First-principles data

formula	space group	system	method	remark	result	lab value
cubic gadolinia	-	-	HSE	-	E_form -3.56 eV per atom	formation enthalpy = -1819.6 kJ/mol (298.15 K)
trippkeite (copper(II) metaarsenite)	-	-	AM05	-	effective isotropic shear modulus μ 8.36 GPa; orientation-averaged Young's modulus 20.7 GPa; isotropic Poisson ratio ν 0.238; C11 9.0 GPa; C12 6.2 GPa; C13 3.8 GPa	-
B1 rubidium chloride	-	-	rVV10	-	calculated lowest direct bandgap 4.59 eV	band gap = 8.2 eV (NaCl type)
orthorhombic Ca10Ge16B6O51	Pba2	-	MS2	-	E_form -2.33 eV per atom	-
celestite (strontium sulfate)	-	-	HSE06+D3	of the electrons alone, at long wavelengths	RI 1.62; linear birefringence 0.0105	refractive index = 1.622 (celestine), size of the birefringence = 0.009 (celestine, at 589 nm, gamma minus alpha)
Bi2CdS4	C2/m	on the r2SCAN+rVV10 structure	G0W0 from r²SCAN	-	calculated energy gap 2.02 eV	-
rhombohedral PtTe	R-3m	-	HSEsol	-	cell volume per atom 22.2 Å³/atom	volume = 22.65 Å³/atom (diffraction)
cubic nickel(II) oxide	Fm-3m	-	r²SCAN	-	cohesion energy 4.91 eV per atom	cohesive energy = 4.8 eV per atom
rock-salt CaO	Fm-3m	-	vdW-DF3-opt2	-	effective isotropic shear modulus μ 81.1 GPa; orientation-averaged Young's modulus 197 GPa; isotropic Poisson ratio ν 0.214; C11 231 GPa; C12 56.4 GPa; C13 56.4 GPa	shear modulus = 81.4 GPa (rock salt, 298 K, Hill average of single-crystal constants, ultrasonic pulse), Young's modulus = 200 GPa (ceramic), Poisson's ratio = 0.212 (rock salt, 298 K, Hill average of single-crystal constants, ultrasonic pulse), C11 = 223 GPa (NaCl type, single crystal, 298 K, adiabatic), C12 = 60 GPa (lime, single crystal, 298 K)
rutile SnO2	P42/mnm	-	r²SCANh	the highest of several in any direction	LO phonon frequency at Γ 762 cm-1	-
pyrochlore Ta2Sn2O7	-	-	LAK	-	a 10.729 Å	a = 10.475 Å (pyrochlore, powder)
alpha-antimony(III) telluride	-	-	vdW-DF3-opt2	-	a 4.315 Å; c-axis lattice parameter 30.261 Å	a = 4.26 Å (rhombohedral tetradymite type)
tetragonal PbLi2GeS4	I-42m	-	HSE06, corrected for spin-orbit coupling	-	calculated energy gap 2.15 eV	band gap = 2.41 eV
cubic GaVCo2	Fm-3m	-	MS2	-	spin contribution to the Co magnetic moment 0.97 Bohr magnetons; spin contribution to the V magnetic moment 0.19 Bohr magnetons	-
CuN3	I41/a	-	DFT-LDA	of the electrons alone, at long wavelengths	RI 2.98; linear birefringence 1.05	-
URu2Si2	I4/mmm	-	LAK	-	E_form -0.90 eV per atom	-
orthorhombic barium magnesium fluoride	Cmc21	-	r²SCAN	-	effective isotropic shear modulus μ 34.0 GPa; orientation-averaged Young's modulus 86.1 GPa; isotropic Poisson ratio ν 0.265; C11 142 GPa; C12 34.9 GPa; C13 66.7 GPa	shear modulus = 33.18 GPa (orthorhombic, 293 K, Hill average of single-crystal constants, ultrasonic pulse), Poisson's ratio = 0.269 (orthorhombic, 293 K, Hill average of measured single-crystal constants, ultrasonic pulse)
gamma-CsPbI3	Pnma	-	r²SCAN	-	cohesion energy 2.64 eV per atom	-
cubic thallium vanadium sulfide	I-43m	-	r²SCANh	-	cell volume per atom 27.3 Å³/atom	volume = 26.41 Å³/atom (diffraction)
NiNb2O6	Pbcn	-	vdW-DF3-opt2	-	a 13.980 Å; b lattice parameter 5.682 Å; c-axis lattice parameter 5.024 Å	a = 14.023, b = 5.677, c = 5.018 Å (columbite, orthorhombic, 300 K, Pbcn setting, powder XRD, on the paper's own axes)
triclinic potassium dimolybdate	P-1	-	r²SCAN0	-	calculated lowest direct bandgap 6.09 eV	-
CsCl-type TlBr	Pm-3m	-	PET-MAD, harmonic, on a structure that the potential relaxed and DFT didn't	-	frequency of the q = 0 transverse optical mode 31.3 cm-1	zone-centre TO phonon = 43 cm⁻¹ (table mostly at 300 K)
trigonal Nb4Ba5O15	P-3m1	-	HSE06+D3	-	cell volume per atom 13.9 Å³/atom	volume = 14.28 Å³/atom (298 K, diffraction)
B2 AuEr	-	-	r²SCAN+D3	-	a 3.516 Å	a = 3.527 Å (diffraction)
Heusler Ni2MnSn	Fm-3m	-	HSEsol	-	net spin moment 1.16 μ_B/atom	saturation moment per atom = 1.01 μB (Heusler, 10 K)
hauerite (MnS2)	Pa-3	-	r²SCAN, at 300 K with vibrations	-	cell volume per atom 18.8 Å³/atom	volume = 18.76 Å³/atom (diffraction)
marcasite-type osmium diphosphide	-	-	r²SCAN	-	cell volume per atom 14.8 Å³/atom	volume = 14.45 Å³/atom (120 K, diffraction)
monoclinic zinc diarsenide	P21/c	-	LAK	-	a 9.429 Å; b lattice parameter 7.839 Å; c-axis lattice parameter 8.164 Å; lattice angle β 102.44 deg	a = 9.287, b = 7.691, c = 8.01 Å (X-ray diffraction, on the paper's own axes)
NiSO4	Cmcm	-	PBE+D3	D3 may have made this false	spin contribution to the Ni magnetic moment 1.58 Bohr magnetons	ordered moment = 2.1 μB (orthorhombic, for Ni, 4.2 K)
monoclinic zirconium trisulfide	P21/m	-	GGA-PBEsol	without LO-TO splitting	maximum zone-center phonon frequency (no LO-TO splitting) 514 cm-1	highest zone-centre phonon = 530 cm⁻¹ (ZrSe3 type, Ag mode, S-S pair stretch, Raman)
α-copper indium diselenide	-	-	HSE06+D3	-	bulk elastic modulus 66 GPa	bulk modulus = 48 GPa (chalcopyrite)
Ni2In-type GaPtMn	-	-	MS2	-	E_form -0.56 eV per atom	-